Calculated properties

Calculations on Ti2CuZnSi2 (space group Pmn21, orthorhombic) with r²SCAN yield a net magnetization of 0.00 μB/atom. With r²SCAN, from the Fermi surface, we obtain for RaAl4 (space group I4/mmm, tetragonal) a direction-averaged plasma frequency of 3.62 eV. With DD-r²SCANH with spin-orbit coupling, we obtain for Ba2Cu2ThSe5 (space group C2/m, monoclinic) a computed electronic band gap of 1.80 eV. With HSE06+D3, we obtain for GaTeCl (space group Pca21, orthorhombic) a net magnetization of 0.00 μB/atom. Calculations on ordered W0.5Mo0.5Pt2 (space group Pmmm, orthorhombic) with r²SCAN yield a mass density of 19.38 g/cm^3, a decomposition energy (negative if stable) of 0 meV atom⁻¹, an energy of cohesion of 6.42 eV per atom and a density of states at the Fermi level of 0.57 per eV per atom. With r²SCAN, we obtain for a (1 0 -1) slab of MgNi14In4SbN4 (space group P21/m, monoclinic) (non-spin-polarized) a surface formation energy of 1.17 J/m2. With r²SCAN+rVV10, we obtain for 2H-MoSe2 a formation energy of -0.75 eV per atom. As measured, it has a formation enthalpy of -234.2 kJ/mol (powder, 298.15 K, fluorine-combustion calorimetry). Calculations on La2SnTe2 (space group P4/nmm, tetragonal) with r²SCAN yield a mass density of 6.37 g/cm^3, an energy of cohesion of 4.65 eV per atom and a density of states at the Fermi level of 0.379 per eV per atom. With r²SCAN, we obtain for Ag2Pd2O7 (space group Fd-3m, cubic) a mass density of 7.22 g/cm^3, a decomposition energy (negative if stable) of 91 meV atom⁻¹, an energy of cohesion of 3.32 eV per atom and a density of states at the Fermi level of 0.33 per eV per atom. With G0W0@r²SCAN, we obtain for antiperovskite Na3OCl a computed smallest direct gap from G0W0 with spin-orbit coupling of 4.81 eV and a computed energy difference between the lowest direct and fundamental quasiparticle gaps (G₀W₀ including spin–orbit coupling) of 0.00 eV. With HSE06, we obtain for IrZnGa2 (space group P42/mnm, tetragonal) a mean atomic volume of 17.6 Å3/atom. With r²SCAN, we obtain for the point defect H_i in Li6MgTe4 (space group P-4m2, tetragonal) an E_bind (single H interstitial) of -1.84 eV, a V(host + one H atom) − V(host) of 3.6 Å3 and a total magnetic moment of the cell with one extra H atom relative to the pristine cell of 1 Bohr magnetons. With r²SCAN+D4, we obtain for Hg3TeSe2 (space group C2, monoclinic) a net magnetization of 0.00 μB/atom. With r²SCAN, we obtain for BAsO4 (space group C2221, orthorhombic) a decomposition energy (negative if stable) of 19 meV atom⁻¹. Calculations on VCoSb (space group F-43m, cubic) with the study of a magnetic slab (r²SCAN) yield a bulk-to-surface increase in magnetic moment Δμ of the most strongly magnetic species of 0.61 Bohr magnetons. With r²SCAN, we obtain for BaPbScTaO6 (space group R3m) a formation energy of -3.05 eV per atom. With r²SCAN, we obtain for ScCo2P2 (space group I4/mmm, tetragonal) an elastic shear modulus of 106 GPa and a Young modulus of 264 GPa. Calculations on Lu2Zr11C12 (space group P-1) with r²SCAN yield a net magnetization of 0.00 μB/atom. Calculations on Ti5Nb4Pt6B18 (space group P-3m1) with r²SCAN yield a net magnetization of 0.00 μB/atom. With r²SCAN+U, we obtain for NiCoO2 (space group R-3m, rhombohedral) a max. atomic moment of 1.08 Bohr magnetons, a magnetisation μ_0M of 0.30 T, a spin polarization ratio at the Fermi energy (absolute value) of 100 % and a magnetic energy difference ΔE = E_other − E_FM (lowest-energy other order) of 165 meV per magnetic atom. Calculations on Sc2RuSn (space group Fm-3m, cubic) with r²SCAN yield an elastic shear modulus of 30 GPa and a Young modulus of 82 GPa. With r²SCAN, we obtain for Nb2O5 (space group P21/c, monoclinic) a formation energy of -2.85 eV per atom. Measurements on Nb2O5 (phase not stated) find a formation enthalpy of -1940 kJ/mol (298 K). With r²SCAN+rVV10, we obtain for Cs2O (space group Fd-3m) an elastic shear modulus of 7 GPa and a Young modulus of 17 GPa. With r²SCAN, we obtain for the (100) surface of CsB2C4N (space group Amm2) a work function Φ of 1.97 eV. With r²SCAN+rVV10, we obtain for AgTaF8 (space group Cmcm, orthorhombic) a mass density of 5.51 g/cm^3, a decomposition energy (negative if stable) of 34 meV atom⁻¹ and an energy of cohesion of 4.39 eV per atom. With r²SCAN, we obtain for MoSi2N4 (space group P63/mmc, hexagonal) a mass density of 4.73 g/cm^3, a decomposition energy (negative if stable) of -58 meV atom⁻¹ and an energy of cohesion of 5.97 eV per atom. Calculations on Li3La3Ni2Ge (space group P-62m, hexagonal) with r²SCAN yield an elastic shear modulus of 15 GPa and a Young modulus of 42 GPa. Calculations on CaCN2 (space group R-3m, rhombohedral) with HSE06 yield a computed electronic band gap of 4.86 eV. With the study of a defect (r²SCAN, against HSE06's band edges, with one trapped carrier's self-interaction removed), we obtain for the point defect Cs_Ba in BaO (space group P63/mmc, hexagonal) a formation energy of the defect with the Fermi level at mid-gap, under growth conditions that favour it of -0.27 eV. Calculations on a (1 0 0) slab of Hf2TiGe2 (space group P4/mbm, tetragonal) with r²SCAN yield a work function Φ of 3.74 eV. With r²SCAN, we obtain for rock salt ScN (space group Fm-3m, cubic) a formation energy of -2.18 eV per atom. When ScN (Fm-3m) is measured, the formation enthalpy is -284.5 kJ/mol (single crystal, 298 K). With r²SCAN, we obtain for calcium ferrite-type NaV2O4 an elastic shear modulus of 87 GPa and a Young modulus of 223 GPa.